Simulation summary

| formula | symmetry | system | method | result | experimental value |
|---|---|---|---|---|---|
| AlB2P3 | Cc | - | hybrid DFT (HSE06) | calculated E_gap 1.59 eV | - |
| monoclinic Zn₂₄Se₆S₁₇ | Pm | - | r2SCANh | volume per atom 20.3 Å³ per atom | - |
| trigonal TiHfBa₂S₆ | P3m1 | - | hybrid DFT (HSE06) | calculated direct band gap 0.47 eV; calculated band gap including spin-orbit coupling 0.48 eV | - |
| tetragonal VBeLiO₄ | I4̄ | - | r2SCAN, harmonic | r2SCAN wavenumber of the lowest Γ-point optical phonon (negative when imaginary) 228 cm^-1; highest zone-centre mode frequency from r²SCAN, neglecting LO–TO splitting 890 cm^-1; softest cell-doubling zone-boundary phonon in r2SCAN (imaginary frequencies given as negative) 83 cm^-1; r2SCAN most negative phonon frequency (0 if no imaginary modes) 0 cm^-1; maximum phonon frequency (r2SCAN) 986 cm^-1; average phonon frequency (r2SCAN) 470 cm^-1 | - |
| triclinic ReTa₃Sb₁₂O₃₂ | P1 | - | DFT (r2SCAN) | volume per atom 13.3 Å³ per atom | - |
| triclinic HgU₂O₁₆Se₃ | P1̄ | - | r2SCAN+rVV10 | density 5.87 g/cm3; energy above the convex hull of competing phases 23 meV/atom; E_coh per atom 4.61 eV atom⁻¹ | - |
| NaLi3Mg6W10N20 | Pmm2 | - | DFT (r2SCAN) | compression modulus 233 GPa | - |
| monoclinic CrPdO₄ | C2/c | - | r2SCAN+U | formation energy -1.24 eV atom⁻¹ | - |
| tetragonal FeYSi | P4/nmm | - | DFT (r2SCAN) | shear modulus μ 59 GPa; Young's modulus E 146 GPa | - |
| L21 SnMnNi₂ | - | - | DFT (r2SCAN) | formation energy -0.24 eV atom⁻¹ | formation enthalpy -118.8 kJ/mol (298 K, direct reaction calorimetry) |
| orthorhombic MoNbInO₇ | Pca2₁ | - | r2SCAN+rVV10 | volume per atom 12.2 Å³ per atom | - |
| hexagonal Zn₃LaAs₃ | P6₃/mmc | - | DFT (r2SCAN) | total magnetic moment per atom 0.00 μB per atom | - |
| hexagonal CeLaO₂ | P6̄m2 | compare: mixture | RPBE | V_RPBE 20.17 Å³ per atom; ΔE_f (RPBE) -2.580 eV atom⁻¹; RPBE max. site moment 0.98 μB | - |
| Sm2Ni2Si2Br | P-4m2 | - | DFT (r2SCAN) | formation energy -1.06 eV atom⁻¹ | - |
| hexagonal GaCu₃ | P6₃/mmc | - | r2SCAN+rVV10 | volume per atom 12.0 Å³ per atom | - |
| tetragonal AlRh₃ | I4/mmm | - | DFT (r2SCAN) | volume per atom 13.7 Å³ per atom | - |
| triclinic In₄TeSe₅ | P1 | - | DFT (r2SCAN) | calculated E_gap 0.82 eV | - |
| CuMgTiNbO6 | R-3 | - | r2SCAN+U | volume per atom 10.8 Å³ per atom | - |
| orthorhombic MgAs | Pbca | (010)-oriented surface | DFT (r2SCAN) | γ_surf 0.71 J m-2 | - |
| orthorhombic AgRbTe | Pmma | - | derived from HSE06, and from the study of doping limits (r2SCAN, against HSE06's band edges) | energy span from the hole-doping limit to the electron-doping limit 1.30 eV | - |
| triclinic C₁₂As₄N₁₂F₃₁I | P1 | (001)-oriented surface | r2SCAN+rVV10 | γ_surf 0.06 J m-2 | - |
| orthorhombic silicon(IV) selenide | Pna2₁ | - | DFT (r2SCAN) | formation energy -0.48 eV atom⁻¹ | SiSe2 (phase not stated): formation enthalpy -177.6 kJ/mol (single crystal, 298.15 K, fluorine combustion calorimetry) |
| tetragonal Cr₅B₃ | I4/mcm | (105)-oriented surface, nonmagnetic calculation | DFT (r2SCAN) | γ_surf 3.88 J m-2 | - |
| hexagonal Ag₂Pt | P6₃/mmc | - | DFT (r2SCAN) | total magnetic moment per atom 0.00 μB per atom | - |